At the r2SCANh level, orthorhombic ordered In$_{0.6}$Ga$_{0.4}$As (Imm2) (in the unit cell of In$_{3}$Ga$_{2}$P$_{5}$) shows a calculated band-gap energy of 1.42 eV.

According to SG4, Ca4AuZn (P4/mmm) has a calculated band-gap energy of 0.00 eV.

At the DFT-HSE06 level, rhombohedral Cd$_{4}$Zn$_{3}$S$_{5}$Te$_{2}$ (R3m) (under 4.5 GPa pressure) shows a calculated band-gap energy of 0.43 eV.

At the DFT-HSE06 level, RbCoF6 (R-3m) shows a calculated band-gap energy of 2.56 eV.

According to MS-B86bl, cubic manganese fluorotitanate (Fm$\bar{3}$m) (uniaxial strain ∥ [111]: -1%) has a calculated band-gap energy of 1.92 eV.

According to DFT-PBEsol, tetragonal MgGa$_{2}$SiAs$_{4}$ (I$\bar{4}$2m) has a calculated band-gap energy of 0.70 eV.

According to HISS, Mg2AgAlSe4 (I-42m) (+1.6% biaxial strain in the (001) plane) has a calculated band-gap energy of 3.25 eV.

At the BEEF-vdW level, Mg2Cd2STe3 (Cm) (-3.6% biaxial strain in the (001) plane, other dimensions held) shows a calculated band-gap energy of 1.27 eV.

At the DFT-r2SCAN level, Sc2ZnGa (P4/mmm) shows a calculated band-gap energy of 0.00 eV.

At the DFT-HSE06 level, tetragonal NbAg$_{4}$ (I4/m) shows a calculated band-gap energy of 0.00 eV.

According to DFT-PBEsol, Cd4SeS2Te (Cm) has a calculated band-gap energy of 0.24 eV.

According to HSE12s, monoclinic Cs$_{2}$AlVTe$_{4}$ (C2) has a calculated band-gap energy of 2.08 eV.

According to DFT-HSE06, tetragonal TiPtAuCu (I$\bar{4}$m2) has a calculated band-gap energy of 0.00 eV.

At the DFT-r2SCAN level, orthorhombic SrLuAgSe$_{3}$ (Cmcm) shows a calculated band-gap energy of 1.80 eV.

At the TM level, tetragonal K$_{2}$PdH$_{2}$ (I4/mmm) shows a calculated band-gap energy of 0.77 eV.

According to rev-vdW-DF2, Zr4MgSn (I422) (on the lattice of Zr4AlSn) has a calculated band-gap energy of 0.00 eV.

According to DD-r2SCANH+SOC, tetragonal BaMgAsBr (P4/nmm) (ε$_{biax}$ = +1% in the (110) plane) has a calculated band-gap energy of 2.35 eV.

At the DFT-HSE06 level, monoclinic YScAl$_{2}$N$_{4}$ (C2/m) shows a calculated band-gap energy of 1.87 eV.

According to PBE0-1/3, orthorhombic ordered Rb$_{0.5}$Na$_{0.5}$Mg$_{0.75}$Zn$_{0.25}$As (Fmm2) has a calculated band-gap energy of 2.31 eV.

According to rSCAN, wurtzite magnesium telluride has a calculated band-gap energy of 3.11 eV. As measured, it has a band gap of 3.49 eV (β, wurtzite, direct).

At the vdW-DF-cx level, rhombohedral CuAlSn$_{2}$O$_{6}$ (R3) shows a calculated band-gap energy of 0.00 eV.

According to DFT-HSE06, cubic ordered Ga$_{0.75}$Al$_{0.25}$N (P$\bar{4}$3m) (uniaxial strain ∥ [001]: +1.6%) has a calculated band-gap energy of 3.57 eV. In the lab, Ga0.75Al0.25N (alloy, P63mc) shows a band gap of 3.95 eV (film, 106 nm, 300 K, spectroscopic ellipsometry).

According to DFT-r2SCAN, orthorhombic potassium cyanide (Pnma) (remark: doubtful: two programs disagree under PBEsol) has a calculated band-gap energy of 6.11 eV.

At the DFT-r2SCAN level, wolframite-type scandium orthotantalate (P2/c) (uniaxial strain ∥ [100]: +1%) shows a calculated band-gap energy of 4.64 eV.